Computed values

| Compound | Space group | System | Method | Calculated VBM–CBM gap [eV] | observed |
|---|---|---|---|---|---|
| cubic CrCl₃ | #221 | - | PBEsol+DMFT | 0.0 | CrCl3 (monoclinic layered, C2/m): optical gap 3.1 eV (optical transmission) |
| orthorhombic TaNiB | #63 | at p = 4 GPa | hybrid DFT (HSE06) | 0.0 | - |
| tetragonal KV₂S₂O | #123 | under biaxial strain of +1.6% in the (001) plane, other dimensions fixed | hybrid DFT (HSE06) | 0.0 | - |
| ZrS2I2 | P-1 | +1.5% biaxial strain in the (001) plane | ωB97X | 6.8 | - |
| monoclinic Cs₂BaPb₂Te₄ | #12 | shear strain of +1.2% between the [001] and [010] directions | DFT-PBEsol | 0.8 | - |
| YTaO4 | Cmc21 | +3% uniaxial strain along [001] | TASK | 4.7 | unstrained YTaO4 (phase not stated): optical gap 5.0 eV (luminescence excitation spectrum) |
| monoclinic Hf₂TaW₆ | #12 | at the lattice parameters of Ti₂TaW₆ | hybrid DFT (HSE06) | 0.0 | - |
| AgNCO | R3m | - | GW (G₀W₀@PBE) | 3.5 | - |
| ZnIn4P4Se | R3m | +1.6% biaxial strain in the (0001) plane | revTPSS | 0.6 | - |
| trigonal GePb₂ | #164 | - | LAK | 0.0 | - |
| orthorhombic PdSb | #63 | - | DFT-PBEsol | 0.0 | PdSb (B8_1, P63/mmc): band gap 0 eV (a metal, no gap) |
| monoclinic Al₃GaN₃P | #6 | - | DFT (LDA) | 0.4 | - |
| rhombohedral AuPd₄Sb | #166 | - | hybrid DFT (HSE06) | 0.0 | - |
| SnMoSe4 | Cm | - | rev-vdW-DF2 | 0.0 | - |
| Ag2ReCl6 | Fm-3m | - | DFT-PBEsol | 0.0 | - |
| La | Im-3m | - | hybrid DFT (HSE06) | 0.0 | band gap 0 eV (γ, metallic, no gap) |
| rhombohedral Hf₂Al₂NbN₅ | #166 | - | DFT (r2SCAN) | 0.0 | - |
| BaAu2AlGa | Pmm2 | +3.6% shear strain between [010] and [001] | DFT-PBEsol | 0.0 | - |
| MgAg2SnTe3Se | Ama2 | - | PBE0 | 1.4 | - |
| C5H5N3O | P-1 | at 4 GPa | HSE06+D3(BJ) | 3.4 | - |
| monoclinic Ge₂H₂Cl₄ | #14 | - | HSE06+D3 | 5.5 | - |
| triclinic C₁₄H₁₆Cl₂N₂O₆ | #2 | - | DD-RSH-CAM | 4.3 | - |
| monoclinic Sr₂Ca₂Mg₂P₂BiSb | #8 | - | hybrid DFT (HSE06) | 1.3 | - |
| PbHfN2O8 | P-3 | - | hybrid DFT (HSE06) | 5.5 | - |